First-principles data

## GaInLi₂Te₄ (#6)
HSEsol results
volume: 30.5 A^3/atom

## Be₂GaNi₃ (#123)
DFT (r2SCAN) results
volume: 9.8 A^3/atom

## B₂CaNi₂Ru (#191)
DFT (r2SCAN) results
volume: 11.6 A^3/atom

## MnNi₄O₈ (#12)
DFT (r2SCAN) results
volume: 9.9 A^3/atom

## B₂Mn₄MoP (#140)
DFT (r2SCAN) results
volume: 10.9 A^3/atom

## CaCu3Si4O12 (Im-3)
DFT (r2SCAN) results
volume: 8.3 A^3/atom

## BiMnPt (#216)
r2SCAN+rVV10 results
volume: 21.4 A^3/atom

## Br₂Cs₅P₂V (#131)
DFT (r2SCAN) results
volume: 39.0 A^3/atom

## lead sulfide (#63)
DFT (r2SCAN) results
volume: 26.7 A^3/atom
measured: PbS (Fm-3m): volume = 25.86 Å³/atom (120 K, diffraction)

## Lu2NiSi3 (C2221)
DFT (r2SCAN) results
volume: 17.3 A^3/atom

## OsW (#187)
DFT (PBE) results
volume: 15.2 A^3/atom

## BCsLi₂P₂ (#139)
DFT (r2SCAN) results
volume: 22.4 A^3/atom

## Ti4Nb2C3I6 (C2/m)
r2SCAN+D4 results
volume: 20.6 A^3/atom

## Be₄MnZr (#216)
DFT (r2SCAN) results
volume: 11.0 A^3/atom

## B₂CsF₇ (#5)
DFT (PBE) results
volume: 20.2 A^3/atom

## Co₂Ga₂U (#139)
DFT (r2SCAN) results
volume: 16.1 A^3/atom

## trititanium pentoxide (#12)
DFT (r2SCAN) results
volume: 10.8 A^3/atom
measured: volume = 10.93 Å³/atom (diffraction)

## Br₅Li₃NaRb (#4)
DFT (r2SCAN) results
volume: 30.5 A^3/atom

## Ba₄Ni₃O₉ (#149)
r2SCAN+U results
volume: 14.5 A^3/atom

## Co₄MgY₂Zn (#25)
DFT (r2SCAN) results
volume: 17.2 A^3/atom

## CH₁₀O₄N₂S₂ (#1), no spin
r2SCAN+D4 results
volume: 9.3 A^3/atom

## potassium hexafluoroantimonate (#63)
DFT (PBE) results
volume: 27.4 A^3/atom

## B₃GeNa (#63)
DFT (r2SCAN) results
volume: 12.5 A^3/atom

## O₆Os₂Ra (#193)
DFT (r2SCAN) results
volume: 15.8 A^3/atom

## WMnP (Pnma)
DFT (r2SCAN) results
volume: 12.5 A^3/atom

## Co₃FeMn (#12)
DFT (r2SCAN) results
volume: 11.6 A^3/atom

## INaO₅Rb₂ (#107)
DFT (PBE) results
volume: 18.8 A^3/atom

## GaO₆Ra₂Sb (#225)
DFT (r2SCAN) results
volume: 13.7 A^3/atom

## Bi₂Na₃Tl (#141)
DFT (r2SCAN) results
volume: 28.2 A^3/atom

## KS₅SiTa (#2)
r2SCAN+rVV10 results
volume: 27.9 A^3/atom

## CoEuGa₂ (#63)
DFT (r2SCAN) results
volume: 18.6 A^3/atom

## Pb2YRuO6 (C2/m)
DFT (r2SCAN) results
volume: 13.9 A^3/atom